SrNi$_2$V$_2$O$_8$ in R-3, no. 148, neutral antisite vanadium on the Sr sublattice, 52-atom supercell, referenced to the pure elements / DFT-PBEsol / E$_{form}$: 5.1 eV
CsAgCl$_2$ in P4/nmm, no. 129, (001) slab, 9.7 Å thick film / DFT-HSE06 / calculated bandgap: 3.8 eV [measured: bulk CsAgCl2 (Cmcm): optical gap 4.17 eV (powder, UV-vis spectrum)]
Ti$_4$In$_2$C in I4$_1$/amd, no. 141, Zr$_{Ti}$ center (13-fold site), 1 of 16 replaced / HSEsol / electronic DOS in a window of about ±0.4 eV centered on the Fermi energy: 0.559 states/eV per atom
Mo$_4$Pd$_3$Pt$_5$ in C2, no. 5 / vdW-DF-C09 (remark: doubtful: it includes the strain energy of another functional's geometry) / excess enthalpy over a mechanical mixture of Immm MoPt$_2$ and Immm MoPd$_2$: -17.70 meV atom⁻¹
Rb2SrSn2Se4 in C2/m, (010) surface, 6.3 Å film / DFT-r2SCAN / E$_{vac}$ − E$_{VBM}$: 4.5 eV
La$_2$PdAl$_6$ in P-3m1, no. 164 / DFT-PBEsol / electronic DOS in a window of about ±0.2 eV centered on the Fermi energy: 0.601 states/eV per atom / G$_{VRH}$: 38.06 GPa / VRH-averaged elastic modulus E: 98.46 GPa / elastic stiffness constant C$_{11}$: 126.1 GPa / elastic stiffness constant C$_{12}$: 45.83 GPa / elastic stiffness constant C$_{13}$: 64.52 GPa
KReBr6 in R-3, Ru substituting for Re, 1 in 4 / BLYP / spin polarization P close to the Fermi level: 29.71 %
Ga$_2$SiSe in I-42d, no. 122 / DFT-r2SCAN / V/N: 23 Å³ per atom
LaAu$_4$Sb in F-43m, no. 216, neutral B$_{i}$ center, supercell size: 24 atoms / DFT-PBEsol / electronic DOS in a window of about ±0.4 eV centered on the Fermi energy: 0.387 states/eV per atom
AgRh$_3$Ni$_3$Pt$_2$ in Cm, no. 8 / PET-OMat-S (machine-learned potential) / V/N: 14 Å³ per atom
Zr$_6$PtSb$_2$ in P31m, no. 157 / DFT-r2SCAN / a-axis lattice constant: 7.849 angstrom / lattice parameter c: 3.712 angstrom
Ta$_4$CN$_3$ in P-6m2, no. 187, (11-20) slab, 7.4 Å thick film / DFT-PBEsol / E$_{surf}$: 3.3 J/m^2
W3Mo3Ni2 in P4mm / HSE03 / electronic DOS in a window of about ±0.4 eV centered on the Fermi energy: 0.703 states/eV per atom
Ba$_2$AuCu in R3m, no. 160, (11-20) slab, 9.1 Å thick film / DFT-PBEsol / electronic DOS in a window of about ±0.2 eV centered on the Fermi energy: 0.706 states/eV per atom
MnSb2O6 in P-31m, (11-20) surface, 10.4 Å film / DFT-r2SCAN / ⟨d$_{NN}$⟩: 1.975 angstrom / vertical distance between the film's topmost and bottommost nuclei: 9.663 angstrom / shortest interatomic distance: 1.870 angstrom
SrCrNiP$_2$ in I-4m2, no. 119, (100) slab, 15.2 Å thick film / DFT-PBEsol (remark: doubtful) / net spin moment: 0.2 Bohr magnetons per atom
orthorhombic cesium lead trichloride in Pnma, no. 62 / DFT-HSE06 / calculated maximum bandgap in the neighbourhood of the Fermi energy: 3.249 eV / calculated energy gap between occupied and unoccupied states: 3.249 eV
HgPb₂SeSnTe₃ in Pm, monoclinic / PET-MAD-S 1.6 (machine-learned potential) / V/N: 34 Å³ per atom
Sr$_5$As$_3$H in P6$_3$/mcm, no. 193, S$_{As}$ center, 1 of 12 replaced / DFT-HSE06 (remark: doubtful: it includes the strain energy of another functional's geometry) / substitution energy E$_{sub}$: 0.0 eV
chalcopyrite cadmium silicon diarsenide, Pd$_{Cd}$ center, 1 of 10 replaced / DFT (LDA) (remark: doubtful: it includes the strain energy of another functional's geometry) / substitution energy E$_{sub}$: 0.6 eV
CuInTe2 in I-42d, Co substituting for Cu, 1 in 8 / r2SCAN+rVV10 (remark: doubtful: the moment doesn't fit the electron count, so bands are partly filled on this k-mesh) / total magnetization of the cell: 2.234 μB / highest spin moment of any atom: 1.992 μB
Nb$_8$Zn$_2$C$_4$AsP in Imm2, no. 44 / vdW-DF3-opt1 (remark: doubtful: it includes the strain energy of another functional's geometry) / excess enthalpy over a mechanical mixture of P-6m2 Nb$_4$ZnC$_2$P and P-6m2 Nb$_4$ZnC$_2$As: 3.825 meV atom⁻¹
MnIrSn in F-43m / DFT-HSE06 / calculated bandgap: 0.0 eV
Ga2Al5N7 in R3m, C substituting for N (site 1 of 7), 4.76% C / DFT-PBEsol (remark: doubtful) / total magnetization of the cell: 0.985 μB / highest spin moment of any atom: 0.255 μB